orthorhombic Sr3SiO in Imma, biaxially strained by +1% in the (100) plane | PET-OMat-S+D3(BJ) (machine-learned potential) | volume per atom 25.5 Å³ per atom [experiment: unstrained Sr3SiO (Pnma): volume = 25.54 Å³/atom (diffraction)]
ZrPtSnSe6 in P3m1 | rev-vdW-DF2 | volume per atom 24.0 Å³ per atom
NiTi in P-3, -0.5% uniaxial strain along [0001] | HSE06 (remark: doubtful: the cell may not be fully relaxed) | volume per atom 13.3 Å³ per atom [experiment: unstrained NiTi (P-3): volume = 13.66 Å³/atom (diffraction)]
Pb4S3Te in C2/m | HSE06 | volume per atom 28.4 Å³ per atom
monoclinic Na2Li2TaO4 in C2/m | PET-OMat-S (machine-learned potential) | volume per atom 12.0 Å³ per atom
orthorhombic In4Co in Ibam | PBEsol | volume per atom 21.6 Å³ per atom
hexagonal Ca2Ag in P-62m | PET-OMAD-S (machine-learned potential) | volume per atom 29.2 Å³ per atom
monoclinic Sb2Ga2Se3Te3 in P2/m | rev-vdW-DF2 | volume per atom 27.5 Å³ per atom
monoclinic ScTaCoSi2 in C2/m, biaxially strained by +2% in the (010) plane | MACE-MPA-0 (machine-learned potential) | volume per atom 15.1 Å³ per atom
orthorhombic titanium monoselenide in Pnma | PBEsol | volume per atom 16.9 Å³ per atom [experiment: volume = 17.56 Å³/atom (diffraction)]
rhombohedral Sr2BiI in R-3m | MACE-MPA-0 (machine-learned potential) | volume per atom 41.4 Å³ per atom
triclinic C26H26S2 in P-1, 2 GPa | rVV10 (remark: doubtful: the cell isn't fully relaxed) | volume per atom 8.1 Å³ per atom [experiment: C26H26S2 (P-1) at ambient pressure: volume = 9.44 Å³/atom (120 K, diffraction)]
orthorhombic Zr3AlN in Cmcm, +1.5% uniaxial strain parallel to [001] | HSEsol | volume per atom 17.1 Å³ per atom
trigonal Pt2Ni3Pb4 in P3m1, biaxially strained by -0.75% in the (0001) plane | r2SCAN+SOC | volume per atom 18.7 Å³ per atom
monoclinic AgCdInSe3 in Cc | HSE06 | volume per atom 28.6 Å³ per atom
rhombohedral SrOsF6 in R-3 | HISS | volume per atom 13.3 Å³ per atom
Mg2AlSi2 in Immm, +0.8% uniaxial strain along [010] | r2SCAN | volume per atom 18.0 Å³ per atom
orthorhombic ScAgHfSe4 in Imma | MACE-MPA-0+D3(BJ) (machine-learned potential) | volume per atom 24.6 Å³ per atom
orthorhombic Co6CuAg in Pmm2 | EAM (force field) | volume per atom 12.1 Å³ per atom
tetragonal Mg3BeN2O in P4/mmm | PBEsol | volume per atom 10.2 Å³ per atom
Mg6SSe2Te3 in Pm | PET-OMAD-S (machine-learned potential) | volume per atom 28.8 Å³ per atom
rhombohedral Rb2K2ZnBi2 in R-3m | N12 | volume per atom 47.9 Å³ per atom
cubic HfFe2Al in Fm-3m, -1% uniaxial strain parallel to [110] | PBEsol | volume per atom 13.1 Å³ per atom
tetragonal V2Al in I4/mcm | AM05 (remark: doubtful) | volume per atom 14.2 Å³ per atom